Calculated properties

Crystal  Symmetry  System  Theory  Remark  Result  expt.
AlAs₆Ga₂In₃  P3m1  -  PET-MAD-S 1.6 (machine-learned potential)  -  V/N 25.6 Å3/atom  -
(1 0 0)-oriented orthorhombic N₂SiZn surface  Pna2₁  7.9 Å film  DFT-LDA  -  ionization potential (IP) 5.68 eV  -
LaYAl2O6  R32  neutral La vacancy, 40-atom cell, from the pure elements  DFT (PBEsol)  doubtful: it includes the strain energy of another functional's geometry  E_form 13.41 eV  -
CsCl-type RuTi  -  -  DFT-LDA  doubtful: it includes the strain energy of another functional's geometry  formation energy from the elements -0.72 eV/atom  formation enthalpy = -154 kJ/mol, or -0.798 eV per atom (by calorimetry)
MoSi₈TaW₂  P2/m  neutral interstitial boron atom, 24-atom cell  DFT (PBEsol)  -  density of states within about 0.4 eV of the Fermi energy 0.187 states/eV per atom  -
AlGaIn₂N₆Sc₂  Pm  -  MACE-MPA-0+D3(BJ) (machine-learned potential)  -  V/N 10.9 Å3/atom  -
S₂Sn₃  P2₁/m  isolated sheet, 1 layer  vdW-DF-cx  -  cleaving energy 0.51 J m-2  -
CdInGaO4  Imma  F substituting for O (next to 1 Cd, 1 Ga and 2 In), 1 in 16  SevenNet-l3i5 (machine-learned potential)  -  energy of substitution -0.63 eV  -
Ge₆PbSi₄Sn  C222  -  DFT (PBEsol)  doubtful: it includes the strain energy of another functional's geometry  ΔE_mix vs. I4̄m2 SnSi₂Ge₃ and I4̄m2 PbSi₂Ge₃ 0.916 meV per atom  -
1T-IrTe₂  -  neutral iridium vacancy defect, 27-atom cell  PBE+D3(BJ)  -  density of states within about 0.4 eV of the Fermi energy 0.593 states/eV per atom  -
Ti2Co3Ga  P63/mmc  -  DFT (PBEsol)  -  density of states within about 0.4 eV of the Fermi energy 1.300 states/eV per atom  -
CoFe₂  Fmmm  -  RPBE  -  density of states within about 0.2 eV of the Fermi energy 0.601 states/eV per atom; mean magnitude of the group velocity on the Fermi surface 4.099 10⁵ m/s; spin polarisation near the Fermi level -35.73 %; largest on-site spin moment 2.488 μ_B  -
vacancy-ordered double perovskite Rb2TiCl6  Fm-3m  (111) surface, 17.1 Å film  DFT (PBEsol)  -  specific surface energy 0.07 J m-2  -
TiPtSi2  -  (010) film, about 9 Å thick (on the ordered crystal's own axes)  DFT (PBE)  -  density of states within about 0.2 eV of the Fermi energy 0.578 states/eV per atom  -
TiPtSi  Pnma  (010) surface, 5.7 Å film  r²SCAN+SOC  doubtful: it includes the strain energy of another functional's geometry  specific surface energy 2.40 J m-2  -
NNbTa  Cm  neutral nitrogen vacancy defect (site 2 of 2), 27-atom cell  DFT (PBE)  -  mean outward displacement of first-shell atoms from the defect site 0.010 angstrom; greatest distance moved by any host atom 0.032 angstrom  -
Bi3SbS6  -  neutral Bi vacancy (site 3 of 3) in a sheet, 30-atom cell  AM05  doubtful: the moment doesn't fit the electron count, so bands are partly filled on this k-mesh  calculated largest spacing between adjacent energy levels near the Fermi level 0.597 eV; calculated E_gap (HOMO-LUMO) 0.000 eV  -
AlGe₂SbSe₅  P3m1  isolated sheet, 1 layer  HSE06@PBE  doubtful  electron affinity 3.86 eV  -
CdCl₄Mn  C2/m  isolated sheet, 1 layer  DFT-LDA  -  cleaving energy 0.15 J m-2  -
BrCl₃K₄  Im3̄m  -  DFT (PBEsol)  -  longitudinal sound velocity vl (polycrystalline) 3.715 km s⁻¹; S-wave velocity of the polycrystalline material 2.070 km s⁻¹; Debye temperature from elastic constants 227.9 K  -
CGe₂Si₃  Cm  -  DFT (PBE)  -  a 15.84 angstrom; lattice parameter b 3.640 angstrom; lattice parameter c 7.384 angstrom  -
(1 0 0)-oriented AlAs₃In₂ surface  I4̄m2  6.4 Å film  RPBE+D3  -  calculated VBM–CBM gap 0.42 eV  -
(1 1 0)-oriented zinc-blende BeS surface  -  20.7 Å film  DFT (PBE)  -  specific surface energy 0.62 J m-2  -
F₄MgZn  Cmmm  neutral antisite magnesium on the zinc sublattice, 24-atom cell, from the pure elements  DFT (PBE)  doubtful: it includes the strain energy of another functional's geometry  E_form -3.85 eV  -
SnPtSe4  Imma  In substituting for Pt, 1 in 4  PW91  doubtful: it includes the strain energy of another functional's geometry  energy of substitution 0.04 eV  -
(0 1 0)-oriented AlIn₃N₆Sc₂ surface  C2/m  14.3 Å film  DFT-LDA  -  nearest-neighbor distance averaged over all atoms 2.122 angstrom; film thickness (nucleus to nucleus) 12.64 angstrom; smallest interatomic separation 1.974 angstrom  -
SrAlSnH  P3m1  (11-20) surface, 6.7 Å film  r2SCAN meta-GGA  -  electron affinity 3.81 eV  -
chalcopyrite AgAlSe₂  I4̄2d  -  MACE-MPA-0 (machine-learned potential)  -  V/N 25.4 Å3/atom  volume = 23.83 Å³/atom (diffraction)
HfTi3Si8  C222  V substituting for Ti (site 2 of 2), 1 in 6  DFT (PBE)  doubtful: it includes the strain energy of another functional's geometry  energy of substitution 0.37 eV  -
Ga₆SSe₂Te₃  -  isolated sheet  PET-OMAD-S+D3(BJ) (machine-learned potential)  doubtful: the cell and its end members may not have kept one structure  ΔE_mix vs. isostructural 2D Ga₂TeSe and 2D Ga₂TeS -1.932 meV per atom  -
Al₂AsInP₂  Imm2  neutral antisite arsenic on the indium sublattice, 30-atom cell  HSE06 hybrid DFT  -  calculated largest spacing between adjacent energy levels near the Fermi level 0.880 eV; calculated E_gap (HOMO-LUMO) 0.880 eV  -
CHfNTa  R3m  neutral antisite carbon on the nitrogen sublattice, 28-atom cell, from the pure elements  DFT-LDA  -  E_form 1.82 eV  -